{"formula": "Au", "xc": "LAK", "N(E) within ~0.2 eV of EF [states/eV per atom]": 0.277, "⟨vF⟩ [10⁵ m/s]": 14.40, "polycrystalline shear modulus in the Voigt-Reuss-Hill approximation [GPa]": 11.72, "polycrystalline Young's modulus (Hill) [GPa]": 33.83, "stiffness matrix element C11 [GPa]": 109.9, "stiffness matrix element C12 [GPa]": 95.08, "experimental value": "shear modulus = 27 GPa (polycrystal, pure, annealed), Young's modulus = 79 GPa (annealed), C11 = 186 GPa (fcc, single crystal, 298 K), C12 = 162.98 GPa (single crystal, 296.5 K)"}
{"formula": "Cr2CO", "sg": "P-6m2", "xc": "DFT-HSE06", "remark": "doubtful", "computed energy band gap [eV]": 0.00}
{"formula": "ordered Ge0.8125Si0.1875", "sg": "Cm", "case": "under uniaxial strain of -1.5% in the [010] direction", "xc": "PET-OMAD-S (machine-learned potential)", "strain energy [meV/atom]": 1.792, "uniaxial normal stress (compression negative) [GPa]": -1.716}
{"formula": "palladium bromide (PdBr2)", "sg": "C2/c", "case": "+1.2% [001]/[010] shear strain", "xc": "PBE0@PBE", "computed energy band gap [eV]": 2.45}
{"formula": "Mo3NbS3Se2Te3", "sg": "Pm", "case": "under uniaxial strain of +2.25% in the [100] direction", "xc": "rSCAN", "remark": "doubtful", "N(E) within ~0.4 eV of EF [states/eV per atom]": 0.265}
{"formula": "Mg3ZnO4", "sg": "C2/m", "xc": "DFT-HSE06", "computed energy band gap [eV]": 5.07}
{"formula": "hafnium niobium nitride (Hf2NbN3)", "sg": "P-3m1", "case": "under uniaxial strain of +4.5% in the [0001] direction", "xc": "DFT-PBEsol", "average lateral strain [%]": -1.366}
{"formula": "ZrHfSi2O8", "sg": "I-4m2", "case": "(001)-plane biaxial strain: +1.6%, cell clamped out of plane", "xc": "DFT-PBE", "remark": "doubtful", "CBM effective mass [m_e]": 2.42}
{"formula": "NiSi2", "sg": "Fm-3m", "case": "+3% uniaxial strain along [001]", "xc": "GFN1-xTB (tight binding)", "cell volume per atom [Å3/atom]": 15.0, "experimental value": "unstrained NiSi2 (Fm-3m): volume = 13.17 Å³/atom (diffraction)"}
{"formula": "Zn4SSe2Te", "sg": "Pmm2", "xc": "Stillinger-Weber (force field)", "cell volume per atom [Å3/atom]": 23.6}
{"formula": "In2PAs", "sg": "R3m", "xc": "DFT-PBE", "cell volume per atom [Å3/atom]": 28.0}
{"formula": "Mn4Li12SO11", "sg": "Amm2", "xc": "PBE+U", "remark": "not the ground state", "maximum spin magnetic moment on a single atom [μ_B]": 3.785}
{"formula": "WPN3", "sg": "Amm2", "case": "+2% (010) biaxial strain", "xc": "DFT-PBEsol", "N(E) within ~0.2 eV of EF [states/eV per atom]": 0.129, "strain energy [meV/atom]": 14.34, "mean biaxial stress (tension positive) [GPa]": 8.643}
{"formula": "Fe3CoB4", "sg": "Pm", "case": "+2% uniaxial strain along [001]", "xc": "BLYP", "net spin moment [μB/atom]": 0.46}
{"formula": "cadmium tin oxide (CdSnO2)", "sg": "P4mm", "case": "under 1 GPa", "xc": "HSE06@PBE", "computed direct band gap [eV]": 1.529}
{"formula": "NbMo", "sg": "R-3m", "xc": "PET-OMat-S (machine-learned potential)", "enthalpy of formation [eV atom⁻¹]": 0.27}
{"formula": "bismuth telluride (Bi2Te3)", "case": "sheet, biaxially strained in plane by +0.75%", "xc": "DFT-r2SCAN", "lowest zone-center optical phonon frequency (negative if imaginary) [1/cm]": 35.61}
{"formula": "MgAgAs-type SnAuSc", "case": "under uniaxial strain of -1.5% in the [001] direction", "xc": "DFT-PBEsol", "remark": "without LO-TO splitting", "top zone-centre optical mode [1/cm]": 211}
{"formula": "ordered HgBr0.5I0.5", "sg": "I4mm", "xc": "DFT (LDA)", "computed energy band gap [eV]": 1.31}
{"formula": "marcasite-type FeP2", "sg": "Pnnm", "xc": "DFT-r2SCAN", "remark": "doubtful: it includes the strain energy of another functional's geometry", "enthalpy of formation [eV atom⁻¹]": -0.43, "experimental value": "formation enthalpy = -0.665 eV/atom (298 K)"}
{"formula": "Pd5Ru2Ge2Si2", "sg": "P3m1", "xc": "DFT (LDA)", "N(E) within ~0.4 eV of EF [states/eV per atom]": 0.500}
{"formula": "Ge", "case": "under 1.5 GPa", "xc": "PBE0", "computed direct band gap [eV]": 1.634}
{"formula": "Ge2Si3C3Sn2", "sg": "R3m", "xc": "DFT-r2SCAN", "N(E) within ~0.2 eV of EF [states/eV per atom]": 0.161}
{"formula": "ordered Ge0.625Si0.375", "sg": "P3m1", "xc": "PET-MAD-S 1.6 (machine-learned potential)", "lowest zone-center optical phonon frequency (negative if imaginary) [1/cm]": 58.45}